Simulation summary

When CoAgInSb (space group Pmn2$_{1}$) is calculated with GGA-PBE, the ρ is 8.222 g/cc, the ⟨d$_{NN}$⟩ is 2.632 Å, the length of lattice vector a is 3.148 Å, the cell parameter along the b axis is 7.322 Å, the lattice parameter c is 7.069 Å and the mean bond length between the In site and its 6 nearest neighbours is 2.848 Å.

We ran GGA-PBEsol on rhombohedral double perovskite Ba$_{2}$BiTaO$_{6}$ (under biaxial strain of -0.8% in the (0001) plane) and found that its computed band gap E$_{g}$ is 2.45 eV. Experiment gives Ba2BiTaO6 (R-3) a band gap of 3.2 eV (film, 40 nm, optical absorption).

We ran PBE0@PBE on a sheet of WSe2 and found that its conduction band minimum below the vacuum level is 2.82 eV.

We ran PET-MAD-S 1.6 (machine-learned potential) on Hf$_{3}$ZrNb$_{2}$N$_{6}$ (space group P3m1) (under biaxial strain of -2% in the (0001) plane) and found that its volume per atom is 11.3 Å³ per atom.

When RbCoTa$_{2}$O$_{7}$ (space group Pmma) is calculated with PBE+U, the largest local magnetic moment (spin contribution) is 1.870 Bohr magnetons.

When SbVSe$_{4}$ (space group P-6m2) ((11-20)-plane biaxial strain: +3%, cell clamped out of plane) is calculated with PBE+D3(BJ), the net spin moment is 0.16 μ_B/atom.

When a free-standing 2D crystal of TiSSe (-1.5% in-plane uniaxial strain perpendicular to the shortest lattice vector) is calculated with CHGNet 0.3.0 (machine-learned potential), the strain energy is 0.837 meV atom⁻¹ and the σ$_{2D}$ (uniaxial, tensile positive) is -0.581 N/m.

When low quartz (silicon(IV) oxide) is calculated with PW91 (remark: doubtful: it includes the strain energy of another functional's geometry), the ΔH$_{f}$ is -2.73 eV/atom. When it is measured, the formation enthalpy is -911 kJ/mol (α quartz, 298.15 K).

When Au$_{2}$BiAlO$_{4}$ (space group P-3m1) is calculated with MACE-MPA-0 (machine-learned potential), the bulk modulus B is 113 GPa.

We ran GGA-PBE on BaCdOS (space group R3m) and found that its electron effective mass m* is 0.23 m₀.

We ran r2SCAN meta-GGA on HfNb$_{3}$O$_{8}$ (space group Immm) (under biaxial strain of -1.6% in the (001) plane) and found that its length of lattice vector a is 5.959 Å, its cell parameter along the b axis is 6.706 Å, its lattice parameter c is 7.011 Å, its ρ is 6.937 g/cc, its ⟨d$_{NN}$⟩ is 2.001 Å and its shortest Nb–X distance (X in the first shell) is 1.960 Å.

When Cd$_{3}$Se$_{2}$Te (space group P3m1) is calculated with GGA-PBEsol, the volume per atom is 30.2 Å³ per atom.

When Mg4SSeTe2 (space group P3m1) is calculated with DFT-LDA, the computed smallest valence-to-conduction band gap at the same k-point is 1.678 eV.

When BaBrI (space group F-43m) (under 2 GPa) is calculated with r2SCAN meta-GGA, the wavenumber of the lowest-lying optical phonon at the Brillouin zone centre (negative if imaginary) is 93.40 1/cm.

When Al2PAs (space group R3m) (-0.5% uniaxial strain along [0001]) is calculated with MS2, the volume per atom is 21.6 Å³ per atom.

We ran DFT-LDA on Sc$_{2}$InAlN$_{4}$ (space group C2/m) and found that its volume per atom is 10.6 Å³ per atom.